First-principles data

## Mg$_2$SiO$_4$ (magnesium orthosilicate) (P$\bar{3}$m1), Zn substitutional on Mg (site 2 of 2), sublattice concentration 1/12
MN15 results
calculated largest energy gap near the Fermi level: 8.042 eV
calculated highest occupied to lowest unoccupied eigenvalue gap: 8.042 eV
experiment: undoped Mg2SiO4 (forsterite, Pnma): band gap = 8.7 eV (300 K, normal-incidence specular reflectance)

## AlGa$_3$N$_4$ (I$\bar{4}$2m)
HSE06 hybrid DFT results
calculated largest energy gap near the Fermi level: 3.640 eV
calculated highest occupied to lowest unoccupied eigenvalue gap: 3.640 eV
experiment: AlGa3N4 (alloy, P63mc): band gap = 3.95 eV (film, 106 nm, 300 K, spectroscopic ellipsometry)

## Bi2Se3O10 (C2/c), Ga substituting for Se (4-fold site), 1 in 6
r2SCAN meta-GGA results
calculated largest energy gap near the Fermi level: 3.100 eV
calculated highest occupied to lowest unoccupied eigenvalue gap: 0.000 eV

## K3AuSe2 (R-3c), neutral K vacancy, 24-atom cell
r2SCAN0 results
remark: doubtful: the run may have ended in a false, metastable or unconverged electronic or spin state
calculated largest energy gap near the Fermi level: 3.219 eV
calculated highest occupied to lowest unoccupied eigenvalue gap: 0.000 eV
maximum site-projected spin moment: 0.158 μ_B

## Ni$_2$SrAs$_2$O$_8$ (R$\bar{3}$), Cl substitutional on O (4-fold site), sublattice concentration 1/32
GW (G0W0 from r2SCAN) results
calculated largest energy gap near the Fermi level: 2.217 eV
calculated highest occupied to lowest unoccupied eigenvalue gap: 2.217 eV

## LuVO$_4$ (lutetium orthovanadate) (C2/c)
PBE0 results
calculated largest energy gap near the Fermi level: 5.082 eV
calculated highest occupied to lowest unoccupied eigenvalue gap: 5.082 eV
experiment: LuVO4 (I41/amd): band gap = 3.76 eV (optical absorption)

## Ga3AlSe4 (P63mc)
r2SCAN+D3(BJ)-ATM results
calculated largest energy gap near the Fermi level: 1.528 eV
calculated highest occupied to lowest unoccupied eigenvalue gap: 1.528 eV

## AuAgS (P2$_1$/m)
B1WC results
calculated largest energy gap near the Fermi level: 1.402 eV
calculated highest occupied to lowest unoccupied eigenvalue gap: 1.402 eV

## 3R β-CuCNS (R3m), Se substitutional on C, x_Se = 25%
CAM-B3LYP results
remark: doubtful
calculated largest energy gap near the Fermi level: 3.789 eV
experiment: undoped CuCNS (beta, hexagonal (rhombohedral), R3m): band gap = 3.6 eV (powder, UV-visible absorption)

## Al$_2$SnO$_4$ (Ama2), neutral Cu at an interstitial site, 42 atoms per supercell
HSE06 hybrid DFT results
calculated largest energy gap near the Fermi level: 2.642 eV
calculated highest occupied to lowest unoccupied eigenvalue gap: 0.916 eV
M$_{tot}$ per cell: 1 μ_B
maximum site-projected spin moment: 0.151 μ_B

## H$_2$NiC$_2$N$_4$ (Pnnm), Bi substitutional on Ni, sublattice concentration 1/4
DD-RSH-CAM results
remark: doubtful
calculated largest energy gap near the Fermi level: 2.491 eV

## CsHSe (R3m), neutral H interstitial, 36-atom cell
RS-DDH results
remark: doubtful
calculated largest energy gap near the Fermi level: 3.146 eV

## Mg2C (Fm-3m), Pd substituting for Mg, 1 in 32
HSE06 hybrid DFT results
remark: doubtful: the run may have ended in a false, metastable or unconverged electronic or spin state
calculated largest energy gap near the Fermi level: 1.207 eV
calculated highest occupied to lowest unoccupied eigenvalue gap: 0.000 eV
M$_{tot}$ per cell: 0.249 μ_B
maximum site-projected spin moment: 0.072 μ_B

## BiBa$_3$NaO$_6$ (R$\bar{3}$c), F substitutional on O, sublattice concentration 1/24
HSE06 hybrid DFT results
calculated largest energy gap near the Fermi level: 1.510 eV
calculated highest occupied to lowest unoccupied eigenvalue gap: 1.323 eV
M$_{tot}$ per cell: 1 μ_B
maximum site-projected spin moment: 0.182 μ_B

## AgKRbP (Amm2)
DFT-LDA results
calculated largest energy gap near the Fermi level: 1.024 eV
calculated highest occupied to lowest unoccupied eigenvalue gap: 1.024 eV

## TiCsO$_6$I (P312), neutral native O interstitial, 27 atoms per supercell
r2SCAN meta-GGA results
calculated largest energy gap near the Fermi level: 2.416 eV
calculated highest occupied to lowest unoccupied eigenvalue gap: 2.416 eV

## AlInCl$_6$, Se substitutional on Cl in a sheet, sublattice concentration 1/24
HISS results
calculated largest energy gap near the Fermi level: 2.975 eV
calculated highest occupied to lowest unoccupied eigenvalue gap: 2.975 eV
M$_{tot}$ per cell: 1 μ_B
maximum site-projected spin moment: 0.650 μ_B

## AlBNP (R3m), neutral vacant B site, 64 atoms per supercell
r2SCAN+D3(BJ) results
remark: doubtful: the moment doesn't fit the electron count, so bands are partly filled on this k-mesh
calculated largest energy gap near the Fermi level: 0.226 eV
calculated highest occupied to lowest unoccupied eigenvalue gap: 0.000 eV

## CsCaI$_3$ (cesium calcium iodide) (R$\bar{3}$c), Br substitutional on I, sublattice concentration 1/18
r2SCAN+D3(BJ)-ATM results
remark: doubtful: the cells may differ in a second way, such as a distortion that only some of them made, so their differences needn't come from the stated change
calculated largest energy gap near the Fermi level: 4.339 eV
calculated highest occupied to lowest unoccupied eigenvalue gap: 4.339 eV

## Al$_3$Ga$_4$InP$_8$ (P$\bar{4}$2m), Ge substitutional on P (next to 1 Al, 2 Ga and 1 In), sublattice concentration 1/16
HSE06 hybrid DFT results
calculated largest energy gap near the Fermi level: 1.452 eV
calculated highest occupied to lowest unoccupied eigenvalue gap: 0.000 eV

## MgRb$_3$H$_5$ (I4/mcm), Sb substitutional on Mg, sublattice concentration 1/4
DD-r2SCANH results
calculated largest energy gap near the Fermi level: 3.171 eV
calculated highest occupied to lowest unoccupied eigenvalue gap: 3.171 eV
M$_{tot}$ per cell: 1 μ_B
maximum site-projected spin moment: 0.254 μ_B

## Al$_4$GaScN$_6$ (P3m1)
PBE0 results
calculated largest energy gap near the Fermi level: 4.781 eV
calculated highest occupied to lowest unoccupied eigenvalue gap: 4.781 eV

## SnGeSi$_{14}$ (I$\bar{4}$m2)
HSE06 hybrid DFT results
calculated largest energy gap near the Fermi level: 0.781 eV
calculated highest occupied to lowest unoccupied eigenvalue gap: 0.781 eV

## monoclinic LaTaO4 (P21/c)
PBE0 results
calculated largest energy gap near the Fermi level: 5.864 eV
calculated highest occupied to lowest unoccupied eigenvalue gap: 5.864 eV

## Al$_2$Ga$_2$InN$_5$ (Imm2)
DD-r2SCANH results
calculated largest energy gap near the Fermi level: 3.599 eV
calculated highest occupied to lowest unoccupied eigenvalue gap: 3.599 eV

## CsAsH (C2/m), Sb substitutional on As, sublattice concentration 1/12
HSE06 hybrid DFT results
calculated largest energy gap near the Fermi level: 1.196 eV
calculated highest occupied to lowest unoccupied eigenvalue gap: 1.196 eV

## ZnRb$_2$Ge (Cmcm), neutral Li at an interstitial site, 32 atoms per supercell
HSE06 hybrid DFT results
remark: doubtful: the moment doesn't fit the electron count, so bands are partly filled on this k-mesh
calculated largest energy gap near the Fermi level: 0.379 eV
calculated highest occupied to lowest unoccupied eigenvalue gap: 0.000 eV
M$_{tot}$ per cell: 0.750 μ_B
maximum site-projected spin moment: 0.043 μ_B

## Ga$_3$BN$_3$P (P3m1), neutral N antisite on the P site, 32 atoms per supercell
DFT (PBEsol) results
calculated largest energy gap near the Fermi level: 0.496 eV
calculated highest occupied to lowest unoccupied eigenvalue gap: 0.496 eV

## MoNa$_3$O$_3$F$_3$ (R3), neutral vacant F site, 30 atoms per supercell
HSE06 hybrid DFT results
calculated largest energy gap near the Fermi level: 3.002 eV
calculated highest occupied to lowest unoccupied eigenvalue gap: 1.429 eV
M$_{tot}$ per cell: 1 μ_B

## AlGa$_6$Sb$_7$ (P1), Si substitutional on Ga (site 5 of 6), sublattice concentration 1/12
r2SCAN meta-GGA results
calculated largest energy gap near the Fermi level: 0.473 eV
calculated highest occupied to lowest unoccupied eigenvalue gap: 0.000 eV

## glaserite-type V$_2$ScK$_3$O$_8$
r2SCANh results
calculated largest energy gap near the Fermi level: 4.469 eV
calculated highest occupied to lowest unoccupied eigenvalue gap: 4.469 eV

## Cd$_4$BeTe$_5$ (Imm2), neutral vacant Cd site (site 2 of 2), 30 atoms per supercell
HSE06 hybrid DFT results
calculated largest energy gap near the Fermi level: 1.728 eV
calculated highest occupied to lowest unoccupied eigenvalue gap: 0.000 eV